DFT results

* monoclinic Ta2Br [C2/m]: PET-MAD-S 1.6 (machine-learned potential) bulk modulus B 135 GPa
* infinite-layer CuCaO2: r2SCAN bulk modulus B 137 GPa [experiment: bulk modulus = 96 GPa]
* L12 PtPd3, lattice fixed to that of Pd3Fe: MACE-MPA-0 (machine-learned potential) bulk modulus B 222 GPa
* trigonal ZrSe2 [P-3m1]: PBE+D3(BJ) bulk modulus B 35 GPa
* cubic Cu6NBr3 [Fm-3m]: PET-OMat-S (machine-learned potential) bulk modulus B 55 GPa
* cubic perovskite MoBaO3: r2SCAN bulk modulus B 194 GPa
* tetragonal InSc2YN4 [I4/mmm]: PBEsol bulk modulus B 190 GPa
* tetragonal ordered KIn0.5Ga0.5Se2 [I-42m]: PBEsol bulk modulus B 25 GPa
* tetragonal AlIn2N3 [I-4m2]: LDA bulk modulus B 157 GPa
* hexagonal ordered Ge0.5Si0.5C [P63mc], lattice fixed to that of SnSiC2: PET-MAD-S 1.6 (machine-learned potential) bulk modulus B 96 GPa
* rhombohedral Nb2Ge3C5 [R3m]: PET-OMAD-S (machine-learned potential) bulk modulus B 177 GPa
* monoclinic GaFe2P [P21]: MACE-MPA-0 (machine-learned potential) bulk modulus B 144 GPa
* cubic BeAu [Pm-3m]: PBE (remark: doubtful) bulk modulus B 329 GPa
* cubic PbTiO3 [Pm-3m]: PET-MAD-S 1.6 (machine-learned potential) bulk modulus B 176 GPa [experiment: PbTiO3 (tetragonal perovskite, P4mm): bulk modulus = 85.7 GPa (X-ray diffraction)]
* rutile IrO2: MACE-MPA-0 (machine-learned potential) bulk modulus B 256 GPa
* AgLiS [Cmcm]: PET-OMat-S (machine-learned potential) (remark: doubtful: it relaxed to a cell whose proportions differ from the given one's by over 8%) bulk modulus B 20 GPa
* hexagonal Mg2PCl [P-6m2]: PBEsol bulk modulus B 51 GPa
* tetragonal AlLiSi [P4/nmm]: r2SCAN bulk modulus B 48 GPa
* cubic HfN [Fm-3m], lattice fixed to that of InN: PBEsol bulk modulus B 181 GPa [experiment: unstrained HfN (Fm-3m): bulk modulus = 260 GPa]
* rhombohedral Al6GaAs6P [R3m]: MACE-MPA-0 (machine-learned potential) bulk modulus B 84 GPa
* orthorhombic Cu2NiFe2 [Immm]: EAM (force field) bulk modulus B 135 GPa
* trigonal Pb3S2Se [P-3m1]: MACE-MPA-0 (machine-learned potential) bulk modulus B 47 GPa
* rhombohedral NaAsF4 [R-3m]: LDA bulk modulus B 75 GPa
* hexagonal ZnS: PBE+D3(BJ) bulk modulus B 76 GPa [experiment: bulk modulus = 76 GPa (single crystal)]
* monoclinic GeSi11 [Cm]: GFN1-xTB (tight binding) bulk modulus B 82 GPa
* TaNbSi2 [R-3m]: PET-MAD-S 1.6 (machine-learned potential) bulk modulus B 154 GPa
* monoclinic ordered Ga0.4Al0.6P0.6As0.4 [Cm]: SevenNet-0 (machine-learned potential) bulk modulus B 79 GPa
* GaSb [F-43m], on the lattice of InSb: LDA bulk modulus B 18 GPa [experiment: unstrained GaSb (zincblende, F-43m): bulk modulus = 56 GPa]
* trigonal HfSiC2 [P3m1]: PET-MAD-S 1.6 (machine-learned potential) bulk modulus B 169 GPa
* wurtzite InP [P63mc]: PBE bulk modulus B 60 GPa [experiment: InP (zincblende, F-43m): bulk modulus = 71.1 GPa (single crystal, 300 K, from measured elastic constants, ultrasonic wave velocities)]
* cubic Au [Fm-3m]: PBEsol (remark: doubtful) bulk modulus B 175 GPa [experiment: bulk modulus = 173.2 GPa (300 K)]
* trigonal ordered MgS0.125Se0.5Te0.375 [P3m1]: PET-OMat-S (machine-learned potential) bulk modulus B 40 GPa